We ran DFT-PBEsol on Ti3Ru3GeSi2 (P-62m) and found that its calculated band gap is 0.00 eV.
When CsRbAgBi (Amm2) is calculated with DFT-PBEsol, the calculated band gap is 0.72 eV.
We ran DFT (r2SCAN) on Sc3CoGa3Ge2 (P-62m) (+1.5% uniaxial strain along [1-100]) and found that its calculated band gap is 0.00 eV.
When Lu3In5 (Cmmm) (on the lattice of Sc3In5) is calculated with DFT (LDA), the calculated band gap is 0.00 eV.
We ran hybrid DFT (HSE06) on AuAl (P21/m) and found that its calculated band gap is 0.00 eV. As measured, it has a band gap of 0 eV (monoclinic B31, metallic, no gap).
When Cu3AsS4 (Pm) is calculated with hybrid DFT (HSE06), the calculated band gap is 0.00 eV. In the lab, Cu3AsS4 (Pmn21) shows a band gap of 1.28 eV (powder, diffuse reflectance absorption edge).
When Fe2NiZnN (P4/mmm) is calculated with PBEsol+SOC, the calculated band gap is 0.00 eV.
When WRhPd6 (P4/mmm) is calculated with hybrid DFT (HSE06), the calculated band gap is 0.00 eV.